Simulation summary

According to HSE06, PbSnCu4S6 in Cm has a ΔE_f of -0.4 eV/atom.
According to HSE06, LaTi2Ga2 in I4/mmm (on the lattice of LaSc2Ga2) has a calculated bandgap energy of 0.0 eV.
At the r²SCAN level, GaCu2BSe4 in I-4 shows a ΔE_f of -0.4 eV/atom.
At the PBEsol+DMFT level, Rh10ZnCd in I4/mmm shows a calculated bandgap energy of 0.0 eV.
According to HSE06, In7AlP8 in R3m (on the lattice of In7AlAs8) has a calculated min. direct gap of 0.937 eV.
According to HSE12, NiSc2S4 in C2/m (remark: not the ground state) has a magnetic moment per atom of 0.0 Bohr magnetons per atom.
According to GW (G0W0 from r2SCAN), Na3SbTe3 in R3m has a calculated min. direct gap of 1.599 eV.
According to N12, Ag2SrBaSe3 in Cm has a V/N of 27 Å3/atom.
According to LDA, AlPd2Ba in P63/mmc has a mean density of states in a window of roughly ±0.2 eV centred on E_F of 0.476 states/eV per atom.
According to r²SCAN, B5P2AsBiSb in P1 has a V/N of 15 Å3/atom.
According to PBEsol, LaRb3Br6 in C2/m (in the Rb3LaCl6 lattice) has a minimum optical phonon frequency ω_min at the Γ point (imaginary modes negative) of -34.70 1/cm, an ε_∞ (isotropic average) of 3.037 and a long-wavelength refractive index n_∞ averaged over polarisation directions of 1.743.
According to r²SCAN, Ta3Sb2 in R-3m (on the lattice of Sc3Sb2) has a calculated bandgap energy of 0.0 eV.
When unstrained V2O5 (Pmmn) is measured, the smallest direct gap is 2.3 eV (powder, diffuse reflectance). At the DD-r2SCANH level, beta-V2O5 (under biaxial strain of +2.4% in the (001) plane, other dimensions fixed) shows a calculated min. direct gap of 3.514 eV.
At the SevenNet-l3i5 (machine-learned potential) level, Ni2CoAu3O6 in C2/m (remark: not the ground state) shows a V/N of 12 Å3/atom.
According to GW (G0W0 from r2SCAN), Li2YScSeS3 in Pm has a calculated bandgap energy of 3.2 eV.
At the HSE06 level, Cu4Nb in I4/m (remark: without LO-TO splitting) shows a highest phonon wavenumber at q = 0 (without LO–TO splitting) of 239 1/cm.
At the HSE06 level, Al3NiLa4 in Pmm2 shows a minimum optical phonon frequency ω_min at the Γ point (imaginary modes negative) of -34.68 1/cm.
As measured, Mg2SiO4 (forsterite, olivine, Pnma) has a band gap of 8.8 eV (approximate). According to AM05, Mg2SiO4 in Fd-3m has a calculated min. direct gap of 4.701 eV.
At the r²SCAN level, Fe3Cd2Si in R-3m (+0.8% (0001) biaxial strain) shows a minimum optical phonon frequency ω_min at the Γ point (imaginary modes negative) of 107.8 1/cm.
At the MACE-MPA-0 (machine-learned potential) level, Hg3SSe2 in P3m1 shows a ΔE_f of -0.2 eV/atom.
At the PBEsol level, Li4OI2 in I4/mmm shows a calculated bandgap energy of 4.2 eV.
At the PET-OMAD-S (machine-learned potential) level, HfSrO3 in R-3 (+2% (0001) biaxial strain) shows a V/N of 15 Å3/atom.
According to EAM (force field), face-centered cubic Ag (under biaxial strain of +1.5% in the (110) plane, other dimensions fixed) has a strain-induced change in total energy of 5.459 meV/atom and a ⟨σ_∥⟩ (tension positive) of 3.274 GPa.
At the PBEsol level, ordered Mg0.25Zn0.25Hg0.5S in I-42m shows a minimum optical phonon frequency ω_min at the Γ point (imaginary modes negative) of 34.75 1/cm.
At the rev-vdW-DF2 level, MnRu2Ga in R-3m shows a calculated bandgap energy of 0.0 eV.
At the PBEsol level, ScInRb2S4 in P-3m1 (remark: doubtful) shows a harmonic mean of the directional hole effective masses of 0.576 m0.
According to PBEsol, Hf2SiN in Immm has a V/N of 15 Å3/atom.
According to PBEsol+D3(BJ), Cs2RbTlF4 in P2/m has a V/N of 23 Å3/atom.
At the PET-OMAD-S (machine-learned potential) level, NbSiP in P4/nmm (remark: without LO-TO splitting) shows a highest phonon wavenumber at q = 0 (without LO–TO splitting) of 458 1/cm.
At the LDA level, Cu5Ru in Cmmm (remark: doubtful: it includes the strain energy of another functional's geometry) shows a ΔE_f of 0.2 eV/atom.
According to DD-r2SCANH, ordered SrCaMgAs0.5P1.5 in Cm (+0.75% shear deformation between [001] and [010]) has a calculated min. direct gap of 2.398 eV.
At the SevenNet-0 (machine-learned potential) level, MgCa4Ba in P4/mmm shows a V/N of 42 Å3/atom.